Calculated properties

Compound & Space group & System & Functional & Remark & Result & lab value \\
\hline
W2Mo2SeTe7 & P3m1 & -1% biaxial strain in the (0001) plane & optB88-vdW & - & strain-induced change in total energy 2.573 meV/atom; average in-plane stress (tensile positive) -1.584 GPa & - \\
A15 V$_3$Pb & Pm-3n, #223 & - & AM05 & - & volume 15.2 Å3/atom & volume = 15.04 Å³/atom (diffraction) \\
Sn$_3$C$_2$Ge & P3m1, #156 & -1.2% biaxial strain in the (0001) plane & PBE & - & computed band gap 0.00 eV & - \\
WMoN2 & Cm & - & PBEsol & - & density of states N(E) averaged over approximately E$_F$ ± 0.4 eV 0.397 states/eV per atom & - \\
Cd$_3$SeTe$_2$ & Imm2, #44 & -1.5% biaxial strain in the (010) plane & PBEsol & - & orientationally averaged effective hole mass (harmonic average) 0.133 m0; strain-induced change in total energy 3.333 meV/atom; average in-plane stress (tensile positive) -1.050 GPa & - \\
w-BN & - & at 2 GPa & PBE & without LO-TO splitting & highest Γ-point phonon frequency 1118 cm⁻¹ & BN (hexagonal, P63/mmc) at ambient pressure: highest zone-centre phonon = 1370 cm⁻¹ (Lorentz oscillator parameters from literature infrared data) \\
IrCoSi$_2$ & P2$_1$, #4 & - & PBEsol & - & frequency of the lowest Γ-point optical mode (negative values denote imaginary frequencies) 114.5 cm⁻¹ & - \\
Ga$_4$PAs$_2$Sb & Pmm2, #25 & - & PBE & doubtful & Θ$_D$ (elastic) 314.2 K & - \\
hexagonal CdSe & - & - & SCAN & - & volume 28.5 Å3/atom & volume = 28.05 Å³/atom (diffraction) \\
Pb2NiMoO6 & Fm-3m & - & HSEsol & - & largest local spin magnetic moment μ$_{spin}$ 1.715 Bohr magnetons & - \\
Rb$_2$CaH$_2$Cl$_2$ & P4/mmm, #123 & - & r2SCAN+D3(BJ) & - & formation energy from the elements -1.49 eV atom⁻¹ & - \\
W$_2$Mo$_2$SSe$_7$ & Cm, #8 & +1.5% biaxial strain in the (100) plane & PBEsol & doubtful & electron effective mass 0.52 m0 & - \\